Computed values

Within PET-OMat-S (machine-learned potential), tetragonal Ti4IrCu (space group P4/mmm) is found to have a K_0 of 142 GPa.
Within r2SCAN, NiCu3 (space group Pm-3m) (on the lattice of NiPt3) is found to have an average nearest-neighbor distance of 2.724 Å and a mean Cu-site bond distance (CN = 12) of 2.724 Å.
K2HOCl (space group P21/m) was studied in HSE06+BSE, where its ground-state direct-exciton binding energy equals 1.326 eV, its excitation energy of the lowest-lying bright excitonic state equals 4.186 eV and its n(589 nm) with excitonic effects equals 1.682.
Within r2SCAN, K3RbAu2P2 (space group Pm) is found to have an average distance between K and its 15 nearest neighbours of 3.693 Å.
trigonal Hf3WSe5Te3 (space group P3m1) was studied in r2SCAN+rVV10 (remark: without LO-TO splitting), where its ω_max(Γ) equals 234 1/cm.
Within PBEsol, orthorhombic BaMgN12 (space group F222) is found to have a formation energy per atom of -0.1 eV/atom.
Within N12, tetragonal Cs2SiCl5I (space group I4mm) is found to have a K_0 of 8 GPa.
Within AM05, Mg4LaAg (space group P4/mmm) is found to have a mean atomic volume of 23 Å3/atom.
tetragonal PbSe2 (space group I4/mcm) was studied in N12, where its lowest optical phonon frequency at Γ (imaginary shown as negative) equals -46.72 1/cm.
Within HSE06, CsAgCl2 (space group R-3m) is found to have a calculated band gap E_g of 5.1 eV. In the lab, CsAgCl2 (Cmcm) shows a band gap of 4.17 eV (powder, UV-vis absorption).
Within r2SCAN+SOC, orthorhombic LaAgPt2Zn2 (space group Cccm) is found to have a formation energy per atom of -0.7 eV/atom.
cubic ScPtSn (space group F-43m) was studied in PET-OMAD-S (machine-learned potential), where its K_0 equals 111 GPa.
tetragonal LuLi5F8 (space group I-4m2) was studied in r2SCAN, where its electron band mass equals 0.73 m_0.
Within PBEsol, monoclinic Cu2HfSTe2 (space group C2/m) is found to have a lowest optical phonon frequency at Γ (imaginary shown as negative) of 36.55 1/cm, an average κ_L at 300 K of 3.185 W m-1 K-1 and an average lattice thermal conductivity of the isotopically pure crystal at 300 K of 3.206 W m-1 K-1.
orthorhombic Ag3H2F (space group Immm) (at 1.5 GPa) was studied in r2SCAN+SOC, where its average DOS within approximately ±0.2 eV of the Fermi level equals 0.071 states/eV per atom.
Within r2SCAN+D3(BJ), orthorhombic TiTeS2 (space group Pmn21) is found to have a highest Γ-point phonon frequency of the simulation cell of 374.9 1/cm and a ΔH_mix relative to TiS3 (P21/m) and TiTe3 (P21/m) of -12.51 meV per atom.
MgCuInSn (space group P3m1) was studied in HSE06, where its formation energy per atom equals -0.1 eV/atom.
Within HSE06+D3, orthorhombic S (space group Cmcm) (at 6 GPa) is found to have a lowest optical phonon frequency at Γ (imaginary shown as negative) of 52.29 1/cm.
Within HSE06, tetragonal KAgC2 (space group P4/mmm) (-2.25% biaxial strain in the (110) plane) (remark: without LO-TO splitting) is found to have an ω_max(Γ) of 2113 1/cm. When unstrained KAgC2 (P4/mmm) is measured, the highest zone-centre phonon is 1963 cm⁻¹ (Raman).
Within r2SCAN, tetragonal La4Sc (space group I4/m) is found to have a formation energy per atom of 0.0 eV/atom.
trigonal ordered In0.25Ga0.75P0.5Sb0.5 (space group P3m1) (on the lattice of InAl3P2Sb2) was studied in HSE06, where its average DOS within approximately ±0.2 eV of the Fermi level equals 0.019 states/eV per atom.
Within rigid-ion Morse (force field), monoclinic TiSi3O8 (space group P2/m) is found to have a mean atomic volume of 9 Å3/atom.
Within r2SCAN, AuInSn (space group Ima2) is found to have an average DOS within approximately ±0.2 eV of the Fermi level of 0.412 states/eV per atom.
rhombohedral ordered In0.5Ga0.5P0.5Sb0.5 (space group R3m) was studied in v2-sregTM, where its calculated band gap E_g equals 0.0 eV.